First-principles data

CdSnMg2Te4 [I-4] was studied in TASK, where its harmonic mean of the directional hole effective masses equals 0.628 m_e.

Within r²SCAN+D3(BJ), C12H12N2Te2 [P-1] is found to have a harmonic mean of the directional hole effective masses of 1.294 m_e.

Within HSE06, SnSrTeO₆ [P312] (remark: doubtful) is found to have a harmonic mean of the directional hole effective masses of 4.766 m_e.

Zn₃Mg₃S₅Se [P1] was studied in r2SCAN, where its harmonic mean of the directional hole effective masses equals 0.576 m_e.

Li₆PO₅I [F-43m] (under biaxial strain of +2% in the (001) plane) was studied in PBEsol (remark: doubtful), where its harmonic mean of the directional hole effective masses equals 2.814 m_e.

keatite (SiO₂) [P4₃2₁2] (+1.5% strain along [001], no Poisson relaxation) was studied in PBEsol (remark: doubtful), where its harmonic mean of the directional hole effective masses equals 2.877 m_e.

TaLu₂YO₇ [Cmcm] (under biaxial strain of +2.25% in the (001) plane) was studied in PBEsol, where its harmonic mean of the directional hole effective masses equals 1.579 m_e, its strain energy equals 11.57 meV/atom and its average in-plane stress (σxx + σyy)/2 (tensile > 0) equals 6.632 GPa.

Within rSCAN, rhombohedral Se [R-3] (at 4.5 GPa) is found to have a harmonic mean of the directional hole effective masses of 1.733 m_e. In experiments on Se (trigonal, P3121) at ambient pressure, the hole mass is 1.4 m_e (density-of-states).

LiNbO3-type MgTiO3 [R3c] (+2% biaxial strain in the (0001) plane, other dimensions held) was studied in r²SCAN+rVV10, where its harmonic mean of the directional hole effective masses equals 2.209 m_e, its strain energy equals 11.35 meV/atom and its average in-plane stress (σxx + σyy)/2 (tensile > 0) equals 8.585 GPa.

Within PBEsol, Ag₄Be₂SiGeS₈ [Amm2] (remark: doubtful) is found to have a harmonic mean of the directional hole effective masses of 0.439 m_e.

Within HSE06+D3(BJ), C₄H₅BrClN₃ [P-1] (under 0.5 GPa) (remark: doubtful) is found to have a harmonic mean of the directional hole effective masses of 1.508 m_e.

Within HLE17, AuNa₂K₃O₂Te [P-4m2] (biaxially strained by +2% in the (001) plane, cell otherwise fixed) is found to have a harmonic mean of the directional hole effective masses of 1.643 m_e.

Within mBJ, zinc-blende BeS [F-43m] is found to have a harmonic mean of the directional hole effective masses of 0.547 m_e.

Ga2B2P3Sb [R3m] (+4.5% biaxial strain in the (0001) plane) was studied in TASK, where its harmonic mean of the directional hole effective masses equals 0.188 m_e.

Within GLLB-SC, YSeCl [Pmmn] (remark: doubtful) is found to have a harmonic mean of the directional hole effective masses of 0.804 m_e.

Within LDA, C6H2Br2N2O [P212121] (remark: doubtful) is found to have a harmonic mean of the directional hole effective masses of 5.627 m_e.

GeSb₄S₇ [P-3m1] (under biaxial strain of +1.5% in the (0001) plane) was studied in GLLB-SC (remark: doubtful), where its harmonic mean of the directional hole effective masses equals 0.446 m_e.

SnO [Pca2₁] was studied in LAK, where its harmonic mean of the directional hole effective masses equals 0.846 m_e and its median energy of optical transitions equals 4.655 eV.

SnSe [P21/m] (-1% uniaxial strain along [100]) was studied in SOGGA (remark: doubtful), where its harmonic mean of the directional hole effective masses equals 0.147 m_e. Experiment gives unstrained SnSe (Pnma) a hole mass of 0.35 m_e (photoemission).

Zr₄O₄TeS₃ [I4mm] was studied in LDA, where its harmonic mean of the directional hole effective masses equals 0.527 m_e.

In₂Sc₂YN₅ [R3m] was studied in LAK, where its harmonic mean of the directional hole effective masses equals 0.454 m_e.

rhombohedral double perovskite TaBiBa₂O₆ was studied in HSE06 (remark: doubtful), where its harmonic mean of the directional hole effective masses equals 0.390 m_e.

P4S9 [P21/c] (+1% uniaxial strain along [100]) was studied in rVV10, where its harmonic mean of the directional hole effective masses equals 3.382 m_e, its strain energy equals 0.077 meV/atom and its uniaxial tensile stress (negative in compression) equals 0.111 GPa.

SiGe₅N₈ [Pm] (sheared by +5.4% between the [001] and [010] axes) was studied in r2SCAN (remark: doubtful: two programs disagree under PBEsol), where its harmonic mean of the directional hole effective masses equals 7.530 m_e.

Within PBEsol, Ge₂Si₃ [Imma] (under biaxial strain of +2% in the (010) plane) (remark: doubtful: the gap is so narrow that the bands may be inverted) is found to have a harmonic mean of the directional hole effective masses of 0.140 m_e.

Within r2SCAN, H4NiNBr3 [P63] (remark: doubtful) is found to have a harmonic mean of the directional hole effective masses of 1.368 m_e.

Within WC, CsIF₂ [R-3m] is found to have a harmonic mean of the directional hole effective masses of 2.129 m_e.

Within r²SCAN+rVV10, CoCs₂SeSF [Cm] (-1% strain applied along the [11-20] axis) (remark: doubtful) is found to have a harmonic mean of the directional hole effective masses of 3.165 m_e.

Within r2SCAN, cubic spinel Ge₃N₄ (biaxially strained by -2.4% in the (110) plane, cell otherwise fixed) is found to have a harmonic mean of the directional hole effective masses of 0.871 m_e, a median energy of optical transitions of 8.975 eV, a strain energy of 25.05 meV/atom and an average in-plane stress (σxx + σyy)/2 (tensile > 0) of -17.12 GPa.

Within rev-vdW-DF2, C₂H₄O₂SSe [Pc] is found to have a harmonic mean of the directional hole effective masses of 1.595 m_e.

Kr [Fm-3m] was studied in rVV10 (remark: doubtful), where its harmonic mean of the directional hole effective masses equals 1.605 m_e.

A nanosheet of HfS₂ was studied in MS2, where its harmonic mean of the directional hole effective masses equals 0.268 m_e.